{"compound": "HfSr₂S₄", "space_group": "#55", "method": "r²SCAN", "mean electron effective mass [electron masses]": 0.59}
{"compound": "PbCuSeTe", "space_group": "#38", "method": "HSE06", "calculated band gap [eV]": 0.00}
{"compound": "SbAu₃", "space_group": "#59", "method": "PBEsol", "density [g/cm³]": 15.27, "mean distance to the nearest neighbour [Å]": 2.853, "lattice constant a [Å]": 4.496, "lattice constant b [Å]": 5.782, "lattice constant c [Å]": 5.960, "mean distance from the Sb site to its 12 nearest neighbours [Å]": 3.098}
{"compound": "Hg₈SeTe₇", "space_group": "#115", "method": "PBEsol", "formation energy [eV per atom]": -0.15}
{"compound": "LaB₂C₂", "space_group": "#127", "method": "r²SCAN", "lattice constant a [Å]": 5.390, "lattice constant c [Å]": 4.000, "density [g/cm³]": 5.274, "mean distance to the nearest neighbour [Å]": 1.796, "experimental value": "a = 5.402, c = 3.959 Å (diffraction)"}
{"compound": "defect zincblende Si₃P₄", "method": "vdW-DF", "bulk modulus [GPa]": 64}
{"compound": "SnBeSeTe", "space_group": "P63mc", "method": "r2SCAN+rVV10", "volume [Å³ per atom]": 26.7}
{"compound": "SnTe", "space_group": "#62", "method": "r2SCAN+rVV10", "lowest optical phonon at the zone centre (negative if imaginary) [cm⁻¹]": 21.17}
{"compound": "Y2O3", "space_group": "C2/m", "method": "r²SCAN", "volume [Å³ per atom]": 13.5, "experimental value": "Y2O3 (Ia-3): volume = 15.07 Å³/atom (298 K, diffraction)"}
{"compound": "SnCu₄Te₄", "space_group": "#121", "method": "PET-OMAD-S (machine-learned potential)", "lowest optical phonon at the zone centre (negative if imaginary) [cm⁻¹]": 39.93}
{"compound": "K₂FrI₂Br", "space_group": "#8", "method": "r²SCAN", "lattice constant a [Å]": 26.78, "lattice constant b [Å]": 5.061, "lattice constant c [Å]": 8.773, "density [g/cm³]": 3.754, "mean distance to the nearest neighbour [Å]": 3.508, "β of the conventional cell [°]": 109.1}
{"compound": "Cs5CuO2Te", "space_group": "P4/mmm", "method": "r2SCAN+D3(BJ)-ATM", "remark": "doubtful", "static dielectric constant": 9.9}
{"compound": "MgCa₃PAsI₂", "space_group": "#6", "method": "r²SCAN", "remark": "without LO-TO splitting", "highest zone-center phonon frequency [cm⁻¹]": 300}
{"compound": "Sc₂C", "space_group": "#186", "method": "BEEF-vdW", "calculated band gap [eV]": 0.00}
{"compound": "BeHg4S3Te2", "space_group": "R3m", "method": "PET-MAD-S 1.6 (machine-learned potential)", "bulk modulus [GPa]": 50}
{"compound": "Cd4Bi6O13", "space_group": "Amm2", "method": "MACE-MPA-0 (machine-learned potential)", "volume [Å³ per atom]": 16.4}